DFT results

hcp Re in P63/mmc by optB88-vdW → longitudinal elastic wave velocity 5.34 km/s, transverse acoustic velocity 2.87 km/s, Debye temperature 386 K [expt.: longitudinal speed of sound 5.3 km/s (polycrystal), transverse speed of sound 2.89 km/s (polycrystal), Debye temperature 415 K (calorimetric, low-temperature specific heat)]
CsCl-type CsBr in Pm-3m by MS2 → longitudinal elastic wave velocity 2.46 km/s, transverse acoustic velocity 1.42 km/s, Debye temperature 136 K [expt.: longitudinal speed of sound 2.464 km/s (CsCl structure, polycrystal, derived from elastic constants and density, VRH average), transverse speed of sound 1.408 km/s (CsCl type, single crystal, 298 K, Hill average of single-crystal constants, ultrasonic pulse), Debye temperature 145 K (single crystal, calorimetric, specific heat at 1.7-20 K)]
zinc-blende AlSb by BEEF-vdW → longitudinal elastic wave velocity 4.63 km/s, transverse acoustic velocity 2.68 km/s, Debye temperature 282 K [expt.: longitudinal speed of sound 4.85 km/s (298 K), transverse speed of sound 2.84 km/s, Debye temperature 292 K (referred to 0 K)]
Li2Pd3B in P4_332, cubic by DFT-r2SCAN → longitudinal elastic wave velocity 4.82 km/s, Debye temperature 294 K [expt.: Debye temperature 230 K (polycrystal, calorimetric, normal-state specific heat below 3 K)]